Task: estimate the r²SCAN+rVV10 result for the pyrite-type MgTe2 (302) surface.
Answer: γ_surf 0.6 J/m^2

Q: What does r²SCAN+rVV10 give for the K2Sn2S5 (11-1) surface in C2/c, #15?
A: The γ_surf is 0.3 J/m^2.

Task: estimate the DFT-r2SCAN result for the In4GeS4 (111) surface in Pa-3, #205.
Answer: γ_surf 0.6 J/m^2

Q: What does r²SCAN+rVV10 give for Cu2ZnGeTeS3 in Cm, #8?
A: The shear modulus μ is 33 GPa and the E-modulus is 87 GPa.

Q: What does DFT-r2SCAN give for SrLa4H10 in R-3m, #166?
A: The bulk modulus K is 57 GPa.

Task: estimate the DFT-r2SCAN result for hexagonal GdInO3.
Answer: volume per atom 14 Å³ per atom
Experiment gives it a volume of 14.27 Å³/atom (273 K, diffraction).

Task: estimate the r²SCAN+rVV10 result for Ag2CdGeTe4 in I-4, #82.
Answer: bulk modulus K 46 GPa

Task: estimate the the RPA on the bulk modulus (on r²SCAN's orbitals) result for ZrAl2Ge in I4/mmm.
Answer: bulk modulus K calculated within the RPA 109.4 GPa

Task: estimate the DFT-r2SCAN result for Sc7Ge2Te2 in Imm2, #44.
Answer: formation energy -0.9 eV/atom

Task: estimate the DFT-r2SCAN result for the (31-42) surface of NdCo12B6 in R-3m.
Answer: γ_surf 2.8 J/m^2

Task: estimate the DFT-r2SCAN result for Sc5Al in P21/m, #11.
Answer: volume per atom 23 Å³ per atom

Q: What does DFT-r2SCAN give for BaZnO2 in P3121, #152?
A: The shear modulus μ is 36 GPa and the E-modulus is 97 GPa.